According to GAM, selenium incorporated on the oxygen sublattice (next to 4 Gd) in Gd2 O7 Sn2 (#227) (site fraction 1/28) has a M_tot per cell of 56 μB and a largest on-site spin moment of 6.753 μB.
At the HSE06 hybrid DFT level, a neutral selenium vacancy defect (next to 3 Hg and 1 Zn) in Cd3 Hg3 Se8 Zn2 (#35) (32-site supercell, all Δμ = 0 relative to the elemental phases) (remark: doubtful: it includes the strain energy of another functional's geometry) shows an energy of formation of 2.02 eV.
At the HSE06 hybrid DFT level, the (100) facet of Al1 La2 Si1 (#11) (17.5 Å thick film) (remark: doubtful: it includes the strain energy of another functional's geometry) shows a specific surface energy of 1.15 J/m².
According to N12, the (112̄0) facet of Hg3 Te5 Zn2 (#160) (9.0 Å thick film) has an E_vac − E_VBM of 4.83 eV.
According to HSE06 hybrid DFT, the (101̄0) facet of Al3 Hf3 Ir1 Si2 (#189) (11.3 Å thick film) (remark: doubtful: it includes the strain energy of another functional's geometry) has a specific surface energy of 1.52 J/m².
According to r2SCAN meta-GGA, Ni substituting for In in a sheet of InGaTe2 (1 in 9) (remark: doubtful: the moment doesn't fit the electron count, so bands are partly filled on this k-mesh) has a M_tot per cell of 1.5 μB and a largest on-site spin moment of 0.870 μB.
At the SevenNet-l3i5 (machine-learned potential) level, a neutral Ti-on-Al antisite in Ti3Pd4Al (Pmma) (32-atom cell, from the pure elements) shows an energy of formation of 0.65 eV.
According to PET-OMat-S (machine-learned potential), the (112̄0) facet of Cd2 Mg2 S3 Te1 (#156) (4.2 Å thick film) has a specific surface energy of 0.26 J/m².
According to rev-vdW-DF2, the (010) facet of Au1 Ca2 Pt1 (#38) (7.8 Å thick film) has a WF of 3.18 eV.
According to PET-OMat-S (machine-learned potential), scandium incorporated on the indium sublattice in Ag1 In1 Se2 (#166) (site fraction 1/7) has a substitutional energy of -2.61 eV.
According to WC, O7 Sr1 V3 (#59) has a largest on-site spin moment of 0.959 μB.
According to r2SCAN meta-GGA, Cl3 Rb1 Sr1 (#127) has a Hill shear modulus of 10.02 GPa, a Young's modulus E in the Hill approximation of 26.24 GPa, a C11 of 29.66 GPa, a C12 of 20.85 GPa, a C13 of 11.68 GPa and a C33 of 63.35 GPa.
At the r2SCAN meta-GGA level, W5RuIr4 (P4/mmm) shows a mean density of states in a window of roughly ±0.2 eV centred on E_F of 0.534 states/eV per atom.
According to HSE06+D3, In1 Si1 Te3 (#12) has an a-axis length of 7.044 Å, a unit-cell parameter b of 12.21 Å, a length of lattice vector c of 7.778 Å, a volumetric mass density of 5.473 g cm⁻³, an avg. NN distance r_NN of 2.561 Å and an angle between the a and c axes of the conventional cell of 107.4 deg.
According to LAK, Ir4 Mg1 Y1 (#216) has a mean density of states in a window of roughly ±0.4 eV centred on E_F of 0.795 states/eV per atom.
At the r2SCAN meta-GGA level, a neutral W vacancy (site 1 of 2) in W3MoSi8 (P4/mmm) (48-atom cell) shows a mean density of states in a window of roughly ±0.4 eV centred on E_F of 0.143 states/eV per atom.
At the HSE06 hybrid DFT level, a thin (100)-oriented layer of Nb1 W8 (roughly 10 Å in thickness, outermost W sites occupied by Mo) shows a calculated electronic band gap of 0.00 eV.
According to r2SCAN meta-GGA, a neutral Ir vacancy (site 2 of 3) in La4Ir3Cu (Pmm2) (32-atom cell, from the pure elements) has an energy of formation of 1.09 eV.
According to optB88-vdW, the (110) surface of Hf2MnRh (P4/mmm) (6.7 Å film) (remark: doubtful: it includes the strain energy of another functional's geometry) has a specific surface energy of 2.41 J/m².
At the BEEF-vdW level, Co5 Rh3 (#10) shows a calculated electronic band gap of 0.00 eV.
At the PBEsol+D3 level, Br4 Cs1 Li2 Rb1 (#44) shows a K_0 of 17 GPa.
According to HSE06+D3(BJ), scandium incorporated on the indium sublattice in β-InSe (#194) (site fraction 1/16) has a calculated maximum gap around the Fermi energy of 1.108 eV and a calculated gap between the highest occupied and lowest unoccupied levels of 1.108 eV. Experimentally, InSe (P63/mmc) has a band gap of 1.34 eV (as the energy of the lowest free exciton, at 17 K, by optical absorption, on a single crystal).
According to AM05, In4 N3 P1 (#156) has a mean density of states in a window of roughly ±0.4 eV centred on E_F of 0.083 states/eV per atom.
At the PET-MAD-S 1.6 (machine-learned potential) level, Mg2Ti4CN (P-3m1) shows a volume of 14.8 A^3/atom.
According to r²SCAN+D4, neutral antisite cesium on the rubidium sublattice in Cd2 Cs1 P2 Rb1 (#164) (24-site supercell, all Δμ = 0 relative to the elemental phases) has an energy of formation of 0.08 eV.
According to r2SCAN meta-GGA, the (010) facet of As1 Bi1 Rh2 (#14) (9.8 Å thick film) has a WF of 4.56 eV.
According to DFT-LDA, a 2D sheet of C1 Si1 (#160) (1 layer thick) has a hole eff. mass (directional harmonic avg.) of 0.486 mₑ.
According to BLYP, the (010) facet of Mg2 Si1 Zn1 (#38) (5.8 Å thick film) has a mean density of states in a window of roughly ±0.2 eV centred on E_F of 0.446 states/eV per atom.
At the HSE06 hybrid DFT level, the (001) facet of Li1 N2 U1 (#141) (11.0 Å thick film) (remark: doubtful) shows a calculated electronic band gap of 1.59 eV.
According to DD-r²SCANH, a neutral oxygen vacancy defect in As1 Ba1 O6 V1 (#149) (27 atoms/cell) has a calculated gap between the highest occupied and lowest unoccupied levels of 3.028 eV, a M_tot per cell of 2 μB and a largest on-site spin moment of 0.861 μB.
According to MACE-MPA-0+D3(BJ) (machine-learned potential), a neutral lead vacancy defect in Hf1 O3 Pb1 (#160) (35-site supercell, all Δμ = 0 relative to the elemental phases) has an energy of formation of 3.27 eV.
According to r²SCAN+rVV10, Ti substituting for Mn in Ge2MnSe4 (R-3m) (1 in 4) has an a-axis length of 3.705 Å, a length of lattice vector c of 39.19 Å, an average distance from the dopant site to its 6 nearest neighbors of 2.563 Å and a ΔV/V (per-atom volumes) of 1.290 %.